Simulation summary

the Mg-Au-Ag compound MgAu5Ag2 (I4/mmm, #139) (-1.5% biaxial strain in the (100) plane) was studied in EAM (force field), where its strain energy per atom equals 1.874 meV per atom and its mean in-plane stress (negative in compression) equals -1.261 GPa.
Within MACE-MPA-0 (machine-learned potential), CdPbSeTe (P4/nmm) (at 1 GPa) is found to have a V/N of 30 Å^3/atom.
Within DFT (r2SCAN), Sn3Sc2Se6 (P-31m) is found to have a formation energy of -1.0 eV/atom.
omega-titanium was studied in DFT (r2SCAN), where its calculated energy band gap equals 0.0 eV. As measured, Ti (P63/mmc) has a band gap of 0 eV (a metal, no gap).
Within SCAN+rVV10, ordered VS0.5Se1.5 (Pmn21, #31) (on the lattice of Sn2SSe3) is found to have a magnetic moment of 0.4 μB per atom.
Within DFT (LDA), FeB-type hafnium monosilicide is found to have a formation energy of -0.9 eV/atom. In experiments on HfSi (Pnma), the formation enthalpy is -34 kcal/mol (298 K, listed as formation energy).
the Hf-Ti-Nb-Sn compound HfTiNbSn (P4mm, #99) was studied in PET-OMAD-S (machine-learned potential), where its wavenumber of the lowest-lying optical phonon at the Brillouin zone centre (negative if imaginary) equals 123.5 cm⁻¹.
Within PBE0, Sr6Ca6SnSi5 (strontium calcium tin silicide) (P-6, #174) is found to have a calculated energy band gap of 1.0 eV.
Within r2SCAN+D3(BJ), MnO4 (P2/m) (spins ferromagnetic) (remark: doubtful: it includes the strain energy of another functional's geometry) is found to have a formation energy of -0.9 eV/atom.
ordered CdSiSb1.5P0.5 (C2, #5) was studied in DFT (LDA), where its average electron effective mass equals 0.05 m₀.
Within MACE-MPA-0 (machine-learned potential), Sr7Bi3O2 (strontium bismuth oxide) (I4/mmm, #139) is found to have a V/N of 31 Å^3/atom.
the U-Rh-Tl compound U2RhTl8 (P4/mmm, #123) was studied in rev-vdW-DF2, where its electronic DOS in a window of about ±0.4 eV centered on the Fermi energy equals 1.262 states/eV per atom, its degree of spin polarisation around E_F equals 50.69 % and its max. atomic spin moment m_s equals 2.104 μ_B.